When an ultrathin sheet of graphite (C) (P6_3/mmc) (4 layers) is calculated with rev-vdW-DF2, the mean nearest-neighbour (NN) spacing is 1.423 Å, the thickness d from the bottommost to the topmost atom is 10.04 Å and the average layer-to-layer distance is 3.346 Å.

We ran DFT (r2SCAN) on a Ge_Al center in wurtzite AlAs (P6_3mc) (1 in 18) (remark: doubtful) and found that its net magnetic moment of the simulation cell (spin only) is 0.497 μB and its largest atomic spin magnetic moment is 0.063 μB.

We ran MACE-MPA-0 (machine-learned potential) on a Zr_Mn center in manganese boride MnB2 (P6/mmm) (1 in 8) and found that its substitution energy is -0.5 eV.

When a neutral V_C center (site 1 of 3) in GeSi8C3 (P3m1) (36-atom cell) is calculated with GFN1-xTB (tight binding), the density of states within about 0.4 eV of the Fermi energy is 0.216 states/eV per atom.

When a sheet of WMoTe4 (Pm) (2 layers) is calculated with PBE+D3(BJ), the workfunction is 4.4 eV.

When the (11-20) face of indium gallium antimonide InGaSb2 (P3m1) (6.7 Å film) is calculated with DFT (r2SCAN) (remark: doubtful: it includes the strain energy of another functional's geometry), the E_surf is 0.4 J/m2.

When a Bi_Ge center in GeSi9 (R3m) (1 in 4) is calculated with SevenNet-l3i5 (machine-learned potential), the substitution energy is 1.8 eV.

We ran DFT (r2SCAN) on the (0001) surface of WSiGe (P3212) (4.5 Å film) (remark: doubtful: this method may have relaxed the cell to another structure than the given one) and found that its E_surf is 1.8 J/m2.

When a neutral O vacancy (site 3 of 6) in MgGeO3 (P1) (30-atom cell, from the pure elements) is calculated with DFT (PBE), the energy of formation is 3.3 eV.

We ran DFT (r2SCAN) on a Br_S center (next to 3 Mg and 1 Zn) in magnesium cadmium zinc sulfide Mg2CdZnS4 (R3m) (1 in 16) and found that its cell parameter a is 4.018 Å, its lattice parameter c is 39.52 Å, its avg. dopant–NN distance (4 neighbors) is 2.743 Å and its change in average atomic volume is 2.356 %.

When the (010) face of nickel germanide NiGe (Pmmn) (10.1 Å film) is calculated with DFT (PBE), the mean nearest-neighbour (NN) spacing is 2.382 Å, the vertical distance between the film's topmost and bottommost nuclei is 8.390 Å and the separation of the closest pair of atoms is 2.345 Å.

When the (10-10) face of Pb3SeTe2 (P-3m1) (15.8 Å film) is calculated with DFT (LDA) (remark: doubtful: it includes the strain energy of another functional's geometry), the E_surf is 0.4 J/m2.

We ran PET-OMAD-S (machine-learned potential) on wurtzite ZnSe (P6_3mc) and found that its cell volume per atom is 22 Å³/atom. In experiments on it, the volume is 22.39 Å³/atom (diffraction).

When the Fe-Ni-Al compound Fe2Ni3Al5 (C2/m) is calculated with EAM (force field), the frequency of the lowest Γ-point optical mode (negative values denote imaginary frequencies) is 70.50 cm⁻¹.

When the (110) face of Nb-Co-Al compound NbCo2Al (P4/mmm) (5.9 Å film) is calculated with DFT (LDA), the density of states within about 0.2 eV of the Fermi energy is 0.830 states/eV per atom.

When the (001) face of orthorhombic perovskite LaScO3 (11.3 Å film) is calculated with HSE06+D3(BJ)-ATM, the E_vac − E_VBM is 6.4 eV.